* WGeSi (space group I4mm), $\mathrm{V_{Ge}}$[0], under -1% of biaxial strain in the (001) plane, 27-atom cell, from the pure elements: PET-MAD-S 1.6 (machine-learned potential) ΔE$_{f}$ 1.39 eV
* stishovite (silica), $\mathrm{V_{O}}$[0], 24-atom cell: PBE0@PBE computed largest eigenvalue gap in the neighborhood of the Fermi level 5.657 eV, computed HOMO-LUMO gap 5.657 eV; vs measured: undoped SiO2 (P42/mnm): optical gap = 8.75 eV (single crystal, 290 K, optical absorption threshold)
* CuAgAl$_{2}$S$_{2}$Se$_{2}$ (space group P1): DFT-PBE volume 21.8 Å^3/atom
* In$_{2}$AlGaO$_{6}$ (space group R3): MACE-MPA-0+D3(BJ) (machine-learned potential) K$_{0}$ 154 GPa
* In9AlGa2N12 (space group P31m): DFT (LDA) (remark: doubtful: the gap is so narrow that the bands may be crossed or inverted) computed energy band gap 0.14 eV
* CdZnO2 (space group P3m1), (11-20) surface, 10.1 Å film: MACE-MPA-0 (machine-learned potential) specific surface energy 0.58 J/m²
* cobalt, (001)-oriented slab, about 9 Å thick: DFT-PBE near-Fermi-level density of states (DOS, window half-width ≈ 0.2 eV) 1.126 states/eV per atom, spin polarization near E$_{F}$ -74.66 %, largest local magnetic moment (spin contribution) 1.874 μB
* Pb2HfTiO6 (space group P4mm): DFT-HSE06 (remark: doubtful: the step to a band edge, which was taken from another method's bands, may not hold here) computed largest eigenvalue gap in the neighborhood of the Fermi level 3.599 eV, computed HOMO-LUMO gap 3.599 eV
* In$_{3}$As$_{2}$Sb (space group P3m1): DFT-PBEsol enthalpy of formation -0.13 eV atom⁻¹
* HfO2 (space group Pca21): HSEsol computed lowest direct band-gap energy E$_{dir}$ 6.226 eV; vs measured: HfO2 (monoclinic, P21/c): smallest direct gap = 5.61 eV (powder, 300 K, diffuse reflectance)
* hexagonal CoNiP (space group P-62m): DFT-PBE (remark: doubtful) near-Fermi-level density of states (DOS, window half-width ≈ 0.4 eV) 0.580 states/eV per atom
* Pb3C2Ge (space group C2221): DFT-PBEsol volume 22.9 Å^3/atom
* Ga$_{5}$AlP$_{5}$N (space group Cm): SevenNet-l3i5 (machine-learned potential) shear modulus (VRH average) 39.11 GPa, Hill-averaged Young's modulus 101.2 GPa, highest Γ-point phonon frequency of the simulation cell 378.1 cm⁻¹, ΔH$_{mix}$ relative to Ga$_{5}$AlN$_{6}$ (Cm) and Ga$_{5}$AlP$_{6}$ (Cm) 105.4 meV/atom, Hill-averaged Poisson ratio 0.294, calculated Vickers hardness (empirical relation) 5.905 GPa
* Ta2NbSi6 (space group C222): BLYP near-Fermi-level density of states (DOS, window half-width ≈ 0.4 eV) 0.306 states/eV per atom
* cubic double perovskite BYNO: WC (remark: doubtful: it includes the strain energy of another functional's geometry) enthalpy of formation -3.31 eV atom⁻¹
* ordered AlAs$_{0.75}$P$_{0.25}$ (space group P$\bar{4}$3m): RPBE computed energy band gap 1.47 eV
* Ni3Cu3Sn2 (space group Pm), Cd substituting for Sn (site 2 of 2), 25% Cd: DFT-r2SCAN unit cell dimension a 4.617 angstrom, b 4.262 angstrom, c-axis lattice parameter 5.332 angstrom, mean distance between the dopant and its 12 nearest neighbours 2.678 angstrom, change in average atomic volume -0.452 %
* niobium diselenide, $\mathrm{V_{Nb}}$[0] in a sheet, 36-atom cell, Se-rich: DFT-PBE ΔE$_{f}$ 1.11 eV
* Fe$_{5}$Co$_{3}$ (space group Im$\bar{3}$m), $\mathrm{Mn_{Co}}$, 1 in 12: DFT-PBEsol substitution energy E$_{sub}$ 0.63 eV
* InGaP2 (space group P3m1), (11-20) surface, 4.0 Å film: LAK (remark: doubtful: it includes the strain energy of another functional's geometry) specific surface energy 0.55 J/m²
* tetragonal bismuth oxychloride, nanosheet, 2 layers: PBE+D3(BJ) E$_{vac}$ − E$_{VBM}$ 7.47 eV
* PdPtSn$_{8}$ (space group C222): DFT-PBEsol ΔH$_{mix}$ relative to PtSn$_{4}$ (Ccce) and PdSn$_{4}$ (Ccce) 1.67 meV/atom
* Na$_{3}$HF$_{2}$ (space group C2/m): PET-OMat-S (machine-learned potential) volume 13.2 Å^3/atom
* antiperovskite La$_{3}$AlC, $\mathrm{Sb_{Al}}$, 1 in 8: BLYP (remark: doubtful: it includes the strain energy of another functional's geometry) substitution energy E$_{sub}$ -1.83 eV
* Mg$_{3}$Cd$_{3}$S$_{3}$Te$_{2}$Se (space group P31m): PET-MAD-S 1.6 (machine-learned potential) enthalpy of formation -1.03 eV atom⁻¹
* Na$_{3}$In$_{2}$CoO$_{6}$ (space group C2/m): DFT-PBEsol unit cell dimension a 5.433 angstrom, b 9.404 angstrom, c-axis lattice parameter 5.672 angstrom, β (conventional cell) 108.6 deg
* (11$\bar{2}$0) RhPt surface (space group R$\bar{3}$m), 5.5 Å film: DFT-PBEsol near-Fermi-level density of states (DOS, window half-width ≈ 0.2 eV) 2.005 states/eV per atom
* (11$\bar{2}$0) SiWN$_{2}$ surface (space group P3m1), 7.2 Å film: DFT-PBE work function φ 4.66 eV
* (100) YRu$_{2}$Si$_{2}$ surface (space group I4/mmm), 4.1 Å film: rev-vdW-DF2 work function φ 4.56 eV
* Sn4Se5S3 (space group Cm), sheet, 1 layer: rVV10 (remark: doubtful) electron affinity 5.38 eV
* zinc-blende Si$_{0.5}$Ge$_{0.5}$: AM05 highest Γ-point phonon frequency of the simulation cell 411.4 cm⁻¹, mixing energy relative to Ge and Si in the Fd$\bar{3}$m structure 20.56 meV/atom
* Pd8SbI (space group P-4): DFT-PBE computed energy band gap 0.00 eV